Calculated properties

Q: What does DFT (r2SCAN) give for PtCuAl (space group P3m1)?
A: The bulk modulus is 167 GPa.

Task: estimate the DFT-PBEsol result for CsCl-type OsSi.
Answer: bulk modulus 312 GPa

Q: What does DFT (r2SCAN) give for B1 BaSe?
A: The volume is 37 Å³ per atom.
In experiments on it, the volume is 35.94 Å³/atom (diffraction).

Q: What does DFT (r2SCAN) give for tetragonal Al<sub>5</sub>Ti<sub>2</sub>W (space group P4/mmm)?
A: The density of states within about 0.2 eV of the Fermi level is 0.473 states/eV per atom, the shear modulus (Hill average) is 75.51 GPa, the Young's modulus (Hill average) is 190.7 GPa, the elastic constant C11 is 190.8 GPa, the elastic constant C12 is 142.0 GPa and the elastic constant C13 is 80.40 GPa.

Q: What does PET-OMat-S (machine-learned potential) give for hexagonal C<sub>2</sub>NbV (space group P-6m2) (remark: without LO-TO splitting)?
A: The highest zone-center phonon is 708 cm⁻¹.

Task: estimate the PBE0@PBE result for trigonal CaO<sub>6</sub>Sb<sub>2</sub> (space group P-31m) (cell parameters taken from PbSb<sub>2</sub>O<sub>6</sub>).
Answer: computed smallest direct gap 5.401 eV

Task: estimate the DFT-PBE result for hexagonal La<sub>2</sub>O<sub>2</sub>S.
Answer: volume 20 Å³ per atom
In experiments on it, the volume is 19.70 Å³/atom (diffraction).

Task: estimate the DFT (r2SCAN) result for tetragonal Pb<sub>2</sub>S<sub>2</sub>SeSn (space group I4/mmm).
Answer: volume 27 Å³ per atom